{"formula": "Al6As6GaP", "sg": "Imm2", "xc": "PBE", "volume [Å³/atom]": 23}
{"formula": "MgMnSe2", "sg": "I41/amd", "xc": "PBE", "largest spin moment on one atom [μB]": 4.293}
{"formula": "FeGaO6Sb2", "sg": "R3", "case": "(0001) plane strained biaxially by -1%", "xc": "PBE", "magnetic moment [μB/atom]": 0.5}
{"formula": "ordered Ge1.5Si1.5N4", "sg": "Pm", "case": "+3% [100] uniaxial strain", "xc": "CHGNet 0.3.0 (machine-learned potential)", "energy relative to the unstrained cell [meV/atom]": 5.089, "uniaxial stress, positive in tension [GPa]": 4.663}
{"formula": "Ga2PAs", "sg": "R-3m", "case": "on the lattice of Al2PAs", "xc": "PBEsol", "resistivity times mean free path, ρλ (in the basal plane) [10⁻¹⁶ Ω m²]": 8.043, "resistivity times mean free path, ρλ (along c) [10⁻¹⁶ Ω m²]": 8.221}
{"formula": "ZrHf3Si4", "sg": "Cmc21", "case": "Cmc21 order with 50% unlike pairs", "xc": "PBEsol", "density of states within about 0.4 eV of the Fermi level [states/eV per atom]": 0.276, "energy relative to the Cmc21 order with 40% unlike pairs [meV/atom]": 0.286}
{"formula": "SSeTi", "case": "2D sheet", "xc": "RPBE", "remark": "doubtful", "work function [eV]": 5.4}
{"formula": "B4Ga2N3P3", "sg": "Amm2", "xc": "PET-OMAD-S+D3(BJ) (machine-learned potential)", "remark": "without LO-TO splitting", "highest zone-center phonon [cm-1]": 1350}
{"formula": "Co2FePd", "sg": "P21/m", "case": "(001) plane strained biaxially by -2.25%", "xc": "PBEsol", "density of states within about 0.2 eV of the Fermi level [states/eV per atom]": 1.050, "spin polarisation near the Fermi level [%]": -69.60, "largest spin moment on one atom [μB]": 2.564, "energy relative to the unstrained cell [meV/atom]": 6.384, "mean in-plane stress, positive in tension [GPa]": -4.455}
{"formula": "Ba2HfO6Ru", "sg": "P4/mmm", "case": "(001) plane strained biaxially by +0.8%", "xc": "r²SCAN", "remark": "not the ground state", "strain normal to the (001) plane [%]": -0.603}
{"formula": "cubic PbTiO3", "sg": "Pm-3m", "xc": "PBE", "calculated smallest direct gap [eV]": 1.672}
{"formula": "AlB2Sb3", "sg": "Fmm2", "xc": "PET-MAD-S 1.6 (machine-learned potential)", "remark": "doubtful: it includes the strain energy of another functional's geometry", "formation energy [eV/atom]": 0.7}
{"formula": "GaMnNiV", "sg": "P-43m", "xc": "PBE", "magnetic moment [μB/atom]": 0.0}
{"formula": "GaO4ScZn", "sg": "R3m", "case": "in the ScZnAlO4 lattice", "xc": "LDA", "calculated smallest direct gap [eV]": 2.651}
{"formula": "molybdenum disulfide", "case": "2D sheet, +3% uniaxial strain along the shortest lattice vector", "xc": "GFN1-xTB (tight binding)", "lowest optical phonon at the zone centre (negative if imaginary) [cm⁻¹]": 232.2}
{"formula": "AgBr2K", "sg": "P-3m1", "xc": "PET-MAD-S 1.6 (machine-learned potential)", "remark": "without LO-TO splitting", "highest zone-center phonon [cm-1]": 153}
{"formula": "ordered Si0.125Ge0.875", "sg": "P-43m", "case": "(111) plane strained biaxially by -1.6%", "xc": "LDA", "remark": "without LO-TO splitting", "highest zone-center phonon [cm-1]": 403}
{"formula": "InGaAlAs3", "sg": "Cm", "xc": "r²SCAN", "electron effective mass [m_e]": 0.07}
{"formula": "As2GaIn2N", "sg": "P3m1", "case": "pressure: 6 GPa", "xc": "PBE", "density of states within about 0.2 eV of the Fermi level [states/eV per atom]": 0.184}
{"formula": "La2O2Te", "sg": "I4/mmm", "xc": "PBE", "calculated band gap [eV]": 2.0}
{"formula": "PtTe4V", "sg": "P2/m", "case": "(001) plane strained biaxially by -1%", "xc": "PBE+D3(BJ)", "volume [Å³/atom]": 24}
{"formula": "GeSb2STe3", "case": "sheet", "xc": "PBEsol", "calculated band gap [eV]": 0.5}
{"formula": "wurtzite InP", "sg": "P63mc", "xc": "LDA", "elastic constant C13 [GPa]": 39.67, "elastic constant C33 [GPa]": 140.5, "elastic constant C44 [GPa]": 27.98, "Poisson's ratio (Hill average)": 0.296, "Vickers hardness (empirical estimate) [GPa]": 5.126, "longitudinal speed of sound in a polycrystal [km/s]": 4.879, "lab value": "InP (F-43m): Poisson's ratio 0.292 (isotropic average of measured elastic constants), microindentation hardness 4.1 GPa, longitudinal speed of sound 5.13 km/s"}
{"formula": "SrZn2Si2", "sg": "P-3m1", "xc": "optB86b-vdW", "density of states within about 0.2 eV of the Fermi level [states/eV per atom]": 0.551}